Crystal; Symmetry; System; Theory; Remark; Result; lab value
purple plague (AuAl2); Fm-3m, no. 225; (111) biaxial strain, ε = -0.5%; EAM (force field); -; frequency of the lowest Γ-point optical mode (negative values denote imaginary frequencies) 158.1 cm⁻¹; -
magnesium cyanamide (MgCN2); R-3m, no. 166; (11-20) biaxial strain, ε = -0.5%; PBEsol; -; "E_strained − E_unstrained 0.575 meV atom⁻¹; average in-plane stress (tensile positive) -1.455 GPa"; -
BaMg2O3; Immm, no. 71; (010) biaxial strain, ε = -0.75%; PBEsol; -; average volume per atom 13.1 Å^3/atom; -
cadmium oxide (CdO); I4/m, no. 87; uniaxially strained by +2.4% along [100]; HSE06; -; average volume per atom 19.4 Å^3/atom; unstrained CdO (Fm-3m): volume = 12.95 Å³/atom (diffraction)
ZnVN2; R-3m, no. 166; -; LDA; -; "electronic DOS in a window of about ±0.2 eV centered on the Fermi energy 0.585 states/eV per atom; ⟨v_F⟩ 2.893 10⁵ m/s"; -
MgIrZn2; P4/mmm, no. 123; -; LDA+SOC; -; average volume per atom 13.9 Å^3/atom; -
ZnHg4S2Te3; R3m, no. 160; -; LDA; -; average volume per atom 28.3 Å^3/atom; -
Ti3NbN4; Pmm2, no. 25; -; r²SCAN; doubtful; average volume per atom 10.1 Å^3/atom; -
silicon phosphide (SiP); P-3m1, no. 164; (0001) biaxial strain, ε = +0.5%; HSE06+D3(BJ); -; theoretical lowest direct band-gap energy E_dir 2.572 eV; unstrained SiP (Cmc21): band gap = 1.71 eV
PtSn3S8; R-3m; -; r²SCAN; -; harmonic mean of the directional hole effective masses 1.166 m0; -
Mg2SnGeSe6; R3; -; PET-OMAD-S (machine-learned potential); -; enthalpy of formation -0.57 eV atom⁻¹; -
Ga8PAs6Sb; R3m, no. 160; -; PBEsol; -; "single-crystal elastic constant C44 36.68 GPa; Poisson's ratio ν_H in the Hill approximation 0.249; hardness (Vickers, empirical estimate) 6.132 GPa; speed of sound (longitudinal, polycrystalline) 4.822 km s⁻¹; polycrystalline shear wave velocity 2.788 km s⁻¹; Debye temperature Θ_D from the average sound velocity 323.8 K"; -
HfSc2Au; P4/mmm, no. 123; -; r²SCAN; without LO-TO splitting; maximum zone-center phonon frequency (no LO-TO splitting) 193 cm⁻¹; -
KCdAs; P4/nmm, no. 129; -; LAK; -; enthalpy of formation -0.54 eV atom⁻¹; -
Ru2PtGa4; I4/mmm, no. 139; -; HISS+SOC; -; electronic DOS in a window of about ±0.2 eV centered on the Fermi energy 0.217 states/eV per atom; -
KYTe2; P-3m1, no. 164; -; r²SCAN; -; "frequency of the lowest Γ-point optical mode (negative values denote imaginary frequencies) 82.91 cm⁻¹; average lattice thermal conductivity at 300 K 3.000 W/m·K; in-plane (⊥ c) lattice thermal conductivity at 300 K 3.636 W/m·K; κ_L,c(300 K) 1.728 W/m·K; isotopically pure lattice thermal conductivity κ_pure at 300 K, averaged over x, y and z 3.055 W/m·K"; -
BaCa4Te5; C2/m, no. 12; (001) biaxial strain, ε = -4.5%; r²SCAN; without LO-TO splitting; maximum zone-center phonon frequency (no LO-TO splitting) 217 cm⁻¹; -
TaRhAu2; P4/mmm, no. 123; -; LDA; -; "electronic DOS in a window of about ±0.2 eV centered on the Fermi energy 1.212 states/eV per atom; ⟨v_F⟩ 2.563 10⁵ m/s"; -
PtCu6Zn; P4/mmm, no. 123; -; HSE06; -; theoretical electronic band gap 0.00 eV; -
TiIrPt2; P4/mmm, no. 123; -; SCAN; -; theoretical electronic band gap 0.00 eV; -
MgCd3Te4; Amm2, no. 38; -; LDA; -; enthalpy of formation -0.48 eV atom⁻¹; -
Mn2CoPt; P4/mmm, no. 123; -; rev-vdW-DF2+SOC; -; "electronic DOS in a window of about ±0.4 eV centered on the Fermi energy 1.356 states/eV per atom; max. atomic spin moment m_s 1.438 Bohr magnetons; largest single-atom μ_orb (magnitude) 0.021 Bohr magnetons"; -
CdZnTe2; P-4m2, no. 115; -; PBEsol+D3(BJ); -; enthalpy of formation -0.29 eV atom⁻¹; -
B2PAs; P-4m2, no. 115; uniaxially strained by -3.6% along [100]; PBEsol; -; average volume per atom 12.2 Å^3/atom; -
VMo3; Fm-3m, no. 225; -; MS0; -; average volume per atom 15.0 Å^3/atom; -
BeSiSb2; I-42d, no. 122; -; HISS+SOC; -; average volume per atom 24.1 Å^3/atom; -
MgCdInBi; Pmmm, no. 47; uniaxially strained by -0.8% along [001]; r²SCAN; -; average volume per atom 25.4 Å^3/atom; -
LuClI2; P21/m; -; DD-RSH-CAM+SOC; -; theoretical electronic band gap 4.11 eV; -
rhodium (Rh); -; -; PET-OMAD-S (machine-learned potential); -; average volume per atom 13.5 Å^3/atom; volume = 13.75 Å³/atom (diffraction)
Hf2ZrGa3; Cmmm, no. 65; (001) biaxial strain, ε_∥ = +2.25%, ε_⊥ = 0; PBEsol; -; frequency of the lowest Γ-point optical mode (negative values denote imaginary frequencies) 100.9 cm⁻¹; -
MnNi5; P2/m; -; PBEsol+DMFT; -; "long-time d-shell moment in the paramagnet (maximum over sites) 3.488 Bohr magnetons; largest instantaneous d-shell magnetic moment 3.659 Bohr magnetons"; -
Zr3Pt2; P-3m1, no. 164; -; PBEsol; -; enthalpy of formation -0.67 eV atom⁻¹; -